Calculated properties

| crystal | space group | method | bulk modulus B_0 [GPa] | expt. |
|---|---|---|---|---|
| orthorhombic MgCdSb4 | C222_1 | r2SCAN+rVV10 | 36 | - |
| Nb2MoSb2AsTe4 | I-42m | r2SCAN+rVV10 | 111 | - |
| monoclinic Pb4Hf3TiO12 | Pc | r2SCAN | 100 | - |
| hexagonal YZrPd6 | P6_3/mmc | r2SCAN | 161 | - |
| tetragonal Sc3NiH4 | P4/mmm | r2SCAN | 104 | - |
| LiFeSi2 | Fm-3m | r2SCAN | 154 | - |
| trigonal Ba2Pd | P-3m1 | r2SCAN | 13 | - |
| tetragonal Si2BAsO8 | P-4 | r2SCAN | 39 | - |
| PbCu6O8 | Fm-3m | r2SCAN+U | 140 | - |
| half-Heusler LuPtSb | F-43m | r2SCAN | 114 | - |
| cubic TaO2Br | Im-3 | r2SCAN | 68 | - |
| tetragonal Ag2HgAl2 | I4/mmm | r2SCAN+rVV10 | 91 | - |
| triclinic YTiO3 | P-1 | r2SCAN+U | 149 | YTiO3 (GdFeO3-type perovskite, Pnma): bulk modulus 163 GPa (isothermal, from high-pressure compression) |
| monoclinic Be4Al7CrO16 | Pm | r2SCAN+U | 235 | - |
| rhombohedral ScGe2SbTe6 | R3 | r2SCAN+rVV10 | 26 | - |
| cubic ThRu3B | Pm-3m | r2SCAN | 217 | - |
| Sc4S3Cl2 | R-3m | r2SCAN | 34 | - |
| tetragonal NaBH4 | P4_2/nmc | r2SCAN+rVV10 | 24 | bulk modulus 22.2 GPa (tetragonal) |
| tetragonal V2WRe | P4_2/mmc | r2SCAN | 276 | - |
| tetragonal RuB | I4_1md | r2SCAN | 319 | RuB (P-6m2): bulk modulus 261 GPa (powder) |
| monoclinic Au2SbAsTe2 | P2_1 | r2SCAN+rVV10 | 37 | - |
| tetragonal Na4Au2O | P4/nmm | r2SCAN | 53 | - |
| monoclinic BaCaFeN2 | C2/m | r2SCAN | 57 | - |
| BaSr3Hf4Ge4O20 | P2 | r2SCAN | 113 | - |
| Nb2SiTe4 | P21/c | r2SCAN+rVV10 | 41 | - |
| trigonal Mg2Mn(CN2)3 | P-3m1 | r2SCAN | 105 | - |
| BaIr2B2 | I4/mmm | r2SCAN | 110 | - |
| TiZn2Al | P4/mmm | r2SCAN | 116 | - |
| hexagonal Mg2BN2Br | P-6m2 | r2SCAN | 79 | - |
| rhombohedral ScAl3 | R-3m | r2SCAN | 93 | ScAl3 (L12 ordered cubic, Pm-3m): bulk modulus 91.5 GPa (298 K) |
| La6Ni3Pd3P16S | P-43n | r2SCAN | 104 | - |
| Sc2BiO | P4/nmm | r2SCAN | 94 | - |